Simulation summary

## NbWS2Se2 (P-6m2), neutral S-on-Se antisite, 24-atom cell, from the pure elements
rev-vdW-DF2 results
formation energy E$_f$: -0.65 eV

## Si2CGe (Pmn21), (100) surface, 6.9 Å film
GGA-PBE results
⟨d$_{NN}$⟩: 1.990 Å
film thickness t from the outermost nuclear positions: 6.316 Å
shortest interatomic distance d$_{min}$: 1.812 Å

## B2 TiOs
GGA-PBEsol results
lattice parameter a: 3.061 Å
ρ$_{calc}$: 13.79 g/cm3
⟨d$_{NN}$⟩: 2.651 Å
shortest interatomic distance d$_{min}$: 2.651 Å
measured: a = 3.08 Å (diffraction)

## ordered Ge$_{0.1}$Si$_{0.9}$ (#160)
DFT-LDA results
lattice parameter a: 3.841 Å
lattice parameter c: 46.93 Å

## Pb3Si2C3, neutral Pb vacancy (next to 3 C) in a sheet, 32-atom cell, from the pure elements
PET-MAD-S 1.6 (machine-learned potential) results
formation energy E$_f$: 0.79 eV

## ordered Mg$_{0.5}$Cd$_{0.5}$, (110)-oriented film, about 8 Å thick
GGA-PBE results
work function φ: 3.81 eV

## V$_2$CrFe (110) surface (#123), 8.1 Å film
GGA-PBEsol results
remark: doubtful
E$_{surf}$: 3.21 J m-2

## GaAl4P5 (I-4), (100) surface, 17.3 Å film
GGA-PBEsol results
calculated E$_{gap}$: 0.86 eV

## CuGaSe$_2$ (#115), substitutional zinc impurity at the gallium site, 1 in 8
PET-OMAD-S (machine-learned potential) results
substitution energy E$_{sub}$: -0.04 eV

## KTaO$_3$ (#148)
PW91 results
E$_f$: -2.69 eV/atom
measured: KTaO3 (perovskite, Pm-3m): formation enthalpy = -1408 kJ/mol, or -2.919 eV/atom (powder, calorimetry)

## AlNO$_4$ (100) surface (#4), 11.6 Å film
HSE06 hybrid DFT results
calculated direct gap E$_g$,dir: 3.797 eV

## GaBAl$_2$N$_2$P$_2$ (#6)
rSCAN results
remark: doubtful: it includes the strain energy of another functional's geometry
E$_f$: -0.63 eV/atom